Computed values

Crystal  Symmetry  System  Theory  Result  experimental value
NbN  No. 225  on the lattice of ZrN  PBEsol  Poisson's ratio (Hill average) 0.292; longitudinal speed of sound in a polycrystal 6.492 km/s; transverse speed of sound in a polycrystal 3.517 km/s; elastic Debye temperature 513.4 K  unstrained NbN (Fm-3m): Poisson's ratio = 0.26 (sound velocity), Debye temperature = 363 K (calorimetric, heat capacity); unstrained NbN (hexagonal epsilon-NbN, P63/mmc): longitudinal speed of sound = 8.77 km/s (ceramic, 300 K, ultrasonic interferometry), transverse speed of sound = 4.91 km/s (ceramic, 300 K, ultrasonic interferometry)
zinc-blende TiC  -  -  optB88-vdW  Poisson's ratio (Hill average) 0.383; longitudinal speed of sound in a polycrystal 7.722 km/s; transverse speed of sound in a polycrystal 3.369 km/s; elastic Debye temperature 479.1 K  TiC (Fm-3m): longitudinal speed of sound = 10.09 km/s (ceramic, 96% dense, pulse-echo ultrasonic), transverse speed of sound = 6.1 km/s (ceramic, 96% dense, pulse-echo ultrasonic), Debye temperature = 940 K (from elastic constants, per gram-atom of alloy); TiC (phase not stated): Poisson's ratio = 0.19 (near-stoichiometric)
B1 InN  -  -  WC  Poisson's ratio (Hill average) 0.245; longitudinal speed of sound in a polycrystal 6.055 km/s; transverse speed of sound in a polycrystal 3.520 km/s; elastic Debye temperature 496.2 K  InN (P63mc): Debye temperature = 660 K (calorimetric, fit over narrow temperature range, heat capacity Debye fit)
zinc-blende GeC  No. 216  -  PBEsol  Poisson's ratio (Hill average) 0.181; Vickers hardness (empirical estimate) 22.83 GPa; longitudinal speed of sound in a polycrystal 8.119 km/s; transverse speed of sound in a polycrystal 5.068 km/s; elastic Debye temperature 727.4 K  -
K3W4O12  Im-3m  -  PBEsol  Poisson's ratio (Hill average) 0.252; longitudinal speed of sound in a polycrystal 7.437 km/s; transverse speed of sound in a polycrystal 4.281 km/s; elastic Debye temperature 612.2 K  -
ZnO  No. 225  on the lattice of NiO  optB88-vdW  Poisson's ratio (Hill average) 0.351; longitudinal speed of sound in a polycrystal 7.421 km/s; transverse speed of sound in a polycrystal 3.553 km/s; elastic Debye temperature 572.0 K  unstrained ZnO (P63mc): longitudinal speed of sound = 6.4 km/s (300 K), transverse speed of sound = 2945 m/s (single crystal, thickness shear mode), Debye temperature = 414 K (calorimetric, T→0 limit from published cryogenic heat capacities); unstrained ZnO (hexagonal, P63mc): Poisson's ratio = 0.358 (polycrystal, 293 K)
KScTi2O6  No. 225  -  PBE  Poisson's ratio (Hill average) 0.269; longitudinal speed of sound in a polycrystal 8.840 km/s; transverse speed of sound in a polycrystal 4.969 km/s; elastic Debye temperature 726.8 K  -
zinc-blende ZnS  No. 216  -  PBEsol  Poisson's ratio (Hill average) 0.307; longitudinal speed of sound in a polycrystal 5.463 km/s; transverse speed of sound in a polycrystal 2.884 km/s; elastic Debye temperature 358.2 K  Poisson's ratio = 0.32 (polycrystal, 293 K, multispectral grade), longitudinal speed of sound = 5.398 km/s (295 K, Voigt-Reuss-Hill average of measured elastic constants), transverse speed of sound = 2.56 km/s (sphalerite, mean value for mineral), Debye temperature = 339 K (zincblende, calorimetric, low-temperature limit)
Cd3ZnTe4  P-43m  -  LDA  Poisson's ratio (Hill average) 0.357; longitudinal speed of sound in a polycrystal 3.433 km/s; transverse speed of sound in a polycrystal 1.620 km/s; elastic Debye temperature 171.4 K  -
hawleyite (CdS)  -  -  BLYP  Poisson's ratio (Hill average) 0.331; longitudinal speed of sound in a polycrystal 4.018 km/s; transverse speed of sound in a polycrystal 2.021 km/s; elastic Debye temperature 223.1 K  CdS (P63mc): longitudinal speed of sound = 4.5 km/s (single crystal, 300 K, piezoelectrically active mode); CdS (hexagonal, P63mc): Poisson's ratio = 0.38 (293 K, polycrystal average from single-crystal data); CdS (hexagonal, point group 6mm, P63mc): transverse speed of sound = 1800 m/s (single crystal, shear mode); CdS (wurtzite, P63mc): Debye temperature = 219 K (0 K)
Rb4SnS4  No. 215  -  LDA  Poisson's ratio (Hill average) 0.331; longitudinal speed of sound in a polycrystal 3.361 km/s; transverse speed of sound in a polycrystal 1.690 km/s; elastic Debye temperature 179.7 K  -
Cs4SeS4  P-43m  -  PBEsol+D3(BJ)  Poisson's ratio (Hill average) 0.318; longitudinal speed of sound in a polycrystal 2.838 km/s; transverse speed of sound in a polycrystal 1.467 km/s; elastic Debye temperature 149.7 K  -